Computed values

crystal & symmetry & case & theory & remark & result & experiment \\
\hline
CaPb2Te3 & - & (010)-oriented slab, about 10 Å thick, with Zn for the outermost Ca & SCAN+rVV10 & - & ionization potential 4.72 eV & - \\
tetragonal La2PdAu3Ge4 & P4mm, no. 99 & In substitutional on Au (In_Au) (5-fold site), 1 in 12 & PBEsol & - & substitution energy 0.98 eV & - \\
monoclinic Sn4Hg2S3Te3 & Pm, no. 6 & - & r2SCAN & - & photon energy at which the absorption coefficient reaches 10 μm⁻¹ 1.276 eV; reflectance at 589 nm 48.66 %; real refractive index (589 nm) 3.865; absorption index k at 589 nm 2.538; real refractive index (193 nm) 1.335; absorption index k at 193 nm 1.774 & - \\
orthorhombic scandium digermanide(001) surface & Cmcm, no. 63 & 3.8 Å film & HSE06 & - & calculated bandgap energy 0.00 eV & bulk ScGe2 (Cmcm): band gap 0 eV (a metal, no gap) \\
Nb2FeNiSn2 & I-42d & - & PBEsol & - & calculated bandgap energy 0.47 eV & - \\
rhombohedral RhCu5 & R32, no. 155 & - & HSE06 & - & DOS within ~0.4 eV of EF 0.313 states/eV per atom & - \\
cubic Be3ZnTe4 & P-43m, no. 215 & S substitutional on Te (S_Te), 1 in 32 & r2SCAN+SOC & doubtful: it includes the strain energy of another functional's geometry & substitution energy -0.84 eV & - \\
tetragonal Pt3Au(110) surface & P4/mmm, no. 123 & 5.9 Å film & r2SCAN & - & work function 5.63 eV & - \\
Co2AuAgSn4 & C2/m & - & MACE-MPA-0 (machine-learned potential) & - & B0 87 GPa & - \\
V3C2 & P4/mbm & - & PBEsol & - & mean atomic volume 9.0 Å³ per atom & - \\
Ti4MoCo3 & P4/mmm & (110) surface, 10.7 Å film & HSE12 & - & work function 4.39 eV & - \\
monoclinic ZrTi4Ir(100) surface & C2/m, no. 12 & 8.1 Å film & PET-OMat-S (machine-learned potential) & - & E_surf 2.08 J/m^2 & - \\
monoclinic magnesium molybdate & C2/c, no. 15 & - & LDA & - & calculated Eg^dir 3.050 eV & MgMoO4 (C2/m): band gap 4.97 eV (single crystal, optical absorption edge) \\
monoclinic Ge7SSe3Te3 & Cm, no. 8 & Bi substitutional on Te (Bi_Te) (site 2 of 3), 1 in 12 & HSE06 & - & calculated max. energy gap near EF 0.498 eV; calculated occupied-unoccupied gap 0.000 eV & - \\
orthorhombic Ag2GeS3 & Cmc2_1, no. 36 & - & optB88-vdW & - & calculated max. energy gap near EF 0.526 eV; calculated occupied-unoccupied gap 0.526 eV & band gap 1.98 eV (optical absorption edge) \\
tetragonal MgSc4Al5(101) surface & P4/mmm, no. 123 & 9.3 Å film & PBEsol & - & E_surf 1.50 J/m^2 & - \\